Task: estimate the vdW-DF-C09 result for trigonal H2NiO2 in P-3m1 (-0.75% biaxial strain in the (0001) plane) (remark: without LO-TO splitting).
Answer: top zone-centre optical mode 3457 1/cm
Experiment gives unstrained H2NiO2 (P-3m1) a highest zone-centre phonon of 3639 cm⁻¹ (powder, 295 K, infrared absorption).

Task: estimate the PET-OMAD-S (machine-learned potential) result for hexagonal TaC in P6_3mc (remark: without LO-TO splitting).
Answer: top zone-centre optical mode 682 1/cm